At the PET-OMAD-S (machine-learned potential) level, rhombohedral CdHgSTe (R3m) shows a second-order elastic constant C44 of 9.47 GPa, a ν (Hill average) of 0.373, a longitudinal wave speed cL in a polycrystal of 3.078 km s⁻¹, an aggregate shear-wave velocity VS of 1.384 km s⁻¹ and a Debye temperature derived from elastic moduli of 150.2 K. At the PET-MAD-S 1.6 (machine-learned potential) level, simple cubic As shows a Voigt–Reuss–Hill shear modulus of 27.76 GPa, a Young's modulus E in the Hill approximation of 73.88 GPa, a second-order elastic constant C11 of 159.1 GPa, a second-order elastic constant C12 of 29.65 GPa and a second-order elastic constant C44 of 14.45 GPa. In the lab, As (R-3m) shows a Young's modulus of 39.8 GPa. According to DFT (PBEsol), Sr2PbSnO6 (P4/mmm) has a ΔHf of -1.99 eV per atom. According to MACE-MPA-0 (machine-learned potential), rutile VO2 (P42/mnm) (-1.2% uniaxial strain along [001]) has a volume of 10.3 A^3/atom. As measured, unstrained VO2 (P42/mnm) has a volume of 9.77 Å³/atom (diffraction). At the DFT (PBE) level, LaTiAsO6 (P312) (remark: without LO-TO splitting) shows a highest phonon wavenumber at q = 0 (without LO–TO splitting) of 669 cm-1. At the DFT (PBEsol) level, rhombohedral Sc4IrPtGa2 (R-3m) (+0.8% (0001) biaxial strain) shows a theoretical energy gap of 0.00 eV. According to rVV10, orthorhombic W3MoSe8 (Imm2) (uniaxial strain ∥ [001]: -1.5%) has a maximum first-shell bond length around tungsten of 2.574 Å and a mean transverse strain ε_trans of 0.311 %. According to CHGNet 0.3.0 (machine-learned potential), monoclinic V2W3C2N3 (Pm) (+3% (001) biaxial strain) has a volume of 10.1 A^3/atom. At the DFT (PBE) level, monoclinic GeSi5 (Pm) (+1.2% [010]/[001] shear strain) shows an effective mass of electrons of 0.36 m_0. At the DFT (PBE) level, trigonal Ga2NP (P3m1) (-3% (0001) biaxial strain) shows an average DOS within approximately ±0.2 eV of the Fermi level of 0.095 states/eV per atom, a strain energy per atom of 20.68 meV per atom and a ⟨σ∥⟩ (tension positive) of -7.095 GPa. According to DFT (PBEsol), monoclinic Ge4S5Se2Te (Cm) has a volume of 20.9 A^3/atom. At the DFT (PBE) level, La2ScYO6 (P21/c) (remark: doubtful: it includes the strain energy of another functional's geometry) shows a ΔHf of -3.51 eV per atom. According to DFT-LDA, NaCl-type SrS has a ν (Hill average) of 0.240, a longitudinal wave speed cL in a polycrystal of 5.286 km s⁻¹, an aggregate shear-wave velocity VS of 3.092 km s⁻¹ and a Debye temperature derived from elastic moduli of 345.1 K. According to PET-MAD-S 1.6 (machine-learned potential), orthorhombic AuBiNb2O6 (Pmm2) (-1.5% (100) biaxial strain) has a strain energy per atom of 2.621 meV per atom and a ⟨σ∥⟩ (tension positive) of -2.136 GPa. At the DFT-LDA level, In (P63/mmc) (remark: without LO-TO splitting) shows a highest phonon wavenumber at q = 0 (without LO–TO splitting) of 110 cm-1. At the r2SCAN meta-GGA level, ferroelectric LiNbO3 (R3c) (uniaxial strain ∥ [11-20]: -0.5%) shows a strain energy per atom of 0.144 meV per atom and an axial stress under uniaxial loading (tensile positive) of -0.861 GPa.